First-principles data

Formula, Space group, System, Theory, Volume per atom [Å³ per atom], lab value
Li6LaSb3, R-3m, -, r2SCAN+D4, 20.7, -
tetragonal perovskite SrHfO3, -, -, PBE0, 13.7, -
Li2MnI4, I-42m, -, r2SCAN+rVV10, 35.0, -
Pt2B, Pnnm, -, DFT (r2SCAN), 13.1, -
NaVO3, R3c, -, DFT (r2SCAN), 10.7, NaVO3 (Cc): volume 13.74 Å³/atom (diffraction)
Rb2BaSnTe4, I-42m, -, r2SCAN+rVV10, 39.1, -
LuIrIn5, I4mm, spin-restricted, DFT (r2SCAN), 22.9, -
LiMoF5, P4/n, -, DFT (r2SCAN), 13.5, -